DFT results

DFT-PBEsol predicts that RuNi2Cu2 [C2/m] (+3% biaxial strain in the (100) plane, other dimensions held) has a total magnetic moment per atom of 0.42 Bohr magnetons per atom. HSE03 predicts that rhombohedral FeBr3 [R-3, No. 148] (+2.4% biaxial strain in the (0001) plane) has a total magnetic moment per atom of 0.00 Bohr magnetons per atom. DFT-HSE06 predicts that a sheet of VTe2 has a total magnetic moment per atom of 0.48 Bohr magnetons per atom. PBE+D3(BJ) predicts that hexagonal TiIn2Bi2As [P-6m2, No. 187] (remark: not the ground state) has a total magnetic moment per atom of 0.18 Bohr magnetons per atom. MS2 predicts that α′-CoFe (+2.4% uniaxial strain along [001]) has a total magnetic moment per atom of 2.37 Bohr magnetons per atom. As measured, unstrained CoFe (CuZn type, Pm-3m) has a saturation moment per atom of 2.35 μB (0 K, ordered state). LAK predicts that cubic Fe7Pt [Im-3m, No. 229] has a total magnetic moment per atom of 2.55 Bohr magnetons per atom. DFT-PBEsol gives monoclinic Mn2Cu3 [C2/m, No. 12] a total magnetic moment per atom of 1.29 Bohr magnetons per atom. r²SCAN+rVV10 predicts that tetragonal Cr2ZrCN2 [I4mm, No. 107] (-2.4% biaxial strain in the (001) plane) has a total magnetic moment per atom of 0.86 Bohr magnetons per atom. optB86b-vdW gives MnPtGa [P63/mmc] (-2.4% biaxial strain in the (0001) plane, other dimensions held) a total magnetic moment per atom of 1.09 Bohr magnetons per atom. Measurements on unstrained MnPtGa (Ni2In type, P63/mmc) find a saturation moment per atom of 1.05 μB (powder, magnetometry). DFT-PBEsol predicts that orthorhombic CoAg2Cu [Ama2, No. 40] (+1% uniaxial strain along [010]) has a total magnetic moment per atom of 0.36 Bohr magnetons per atom. RPBE predicts that CoSO4 [Cmcm] (+2.4% biaxial strain in the (100) plane) has a total magnetic moment per atom of 0.50 Bohr magnetons per atom. DFT-r2SCAN predicts that trigonal Co3Pd5Ni2 [P3m1, No. 156] (at 7.5 GPa) has a total magnetic moment per atom of 0.90 Bohr magnetons per atom. DFT-PBE predicts that L10 NiFe [P4/mmm, No. 123] has a total magnetic moment per atom of 1.69 Bohr magnetons per atom. In experiments on Fe0.5Ni0.5 (alloy, Fm-3m), the saturation moment per atom is 1.65 μB (magnetisation). DFT-PBE gives Ba2NdIn [Fm-3m] (on the lattice of Sr2NdIn) a total magnetic moment per atom of 1.06 Bohr magnetons per atom. DFT-PBE predicts that cubic BaGd [Pm-3m, No. 221] (+2% biaxial strain in the (001) plane, other dimensions held) has a total magnetic moment per atom of 3.82 Bohr magnetons per atom. DFT-PBEsol gives PbVO3 [P4mm] (-0.8% biaxial strain in the (110) plane) a total magnetic moment per atom of 0.20 Bohr magnetons per atom.